Calculated properties

We ran B3LYP on perovskite caesium calcium chloride and found that its V/N is 33.3 Å3/atom. When Rb3Ta2AsS11 (space group Cc) is calculated with MS2, the lattice parameter a is 14.537 Å, the unit-cell parameter b is 13.174 Å, the unit-cell parameter c is 9.725 Å and the interaxial angle β is 98.42 deg. We ran RPBE on KBiSe2 (space group R-3m) and found that its lattice parameter a is 4.380 Å and its unit-cell parameter c is 23.739 Å. In the lab, it shows a = 4.264, c = 23.029 Å (298 K, synchrotron powder diffraction). When Pd3Si (space group No. 62) is calculated with GGA-PBEsol, the lattice parameter a is 5.730 Å, the unit-cell parameter b is 7.537 Å and the unit-cell parameter c is 5.262 Å. When it is measured, a = 5.735, b = 7.555, c = 5.26 Å (diffraction, on the paper's own axes). We ran revPBE on Ag2Nb(S2)(P2S6) (space group Pnma) and found that its E_f is -0.34 eV per atom. We ran r2SCAN meta-GGA on L12 Zr3Al and found that its spin moment of zirconium is 0.00 Bohr magnetons. When CsCl-type caesium iodide (space group No. 221) is calculated with r²SCAN+rVV10, the lattice parameter a is 4.537 Å. As measured, it has a = 4.56 Å (CsCl type). When B2 YRh is calculated with r²SCAN+D3, the E_f is -0.88 eV per atom. As measured, it has a formation enthalpy of -152 kJ/mol.